PBE+D3(BJ) predicts that β-MgCl₂ has a static εr of 5.

rev-vdW-DF2 gives Ge₄SSe₃ (Pm) a CBM effective mass of 0.25 m_e.

LDA predicts that a sheet of SnSeTe has a D(E) averaged from about 0.2 eV below to about 0.2 eV above EF of 0.295 states/eV per atom.

CHGNet 0.3.0 (machine-learned potential) gives VMn (Pm-3m) a polycrystalline longitudinal sound velocity of 5.660 km/s, a polycrystalline shear wave velocity of 2.106 km/s and an elastic Debye temperature θD of 311.6 K.

SevenNet-l3i5 (machine-learned potential) gives CdHgPBr (Pmm2) (at 2 GPa) (remark: doubtful: it relaxed to a cell whose proportions differ from the given one's by over 8%) a volume of 29 Å3/atom.

r²SCAN+SOC predicts that Al₂NP (P3m1) (remark: doubtful: it includes the strain energy of another functional's geometry) has a formation energy per atom of -0.5 eV atom⁻¹.

PET-OMat-S+D3(BJ) (machine-learned potential) gives 2H-ZnSe (-0.75% biaxial strain in the (0001) plane) a volume of 22 Å3/atom. Measurements on unstrained ZnSe (P63mc) find a volume of 22.39 Å³/atom (diffraction).

PBEsol gives V6PbGe (P-6m2) a lattice parameter a of 5.504 Å, a length of lattice vector c of 4.413 Å, a crystal density of 8.398 g/cm^3 and an average nearest-neighbour interatomic distance of 2.599 Å.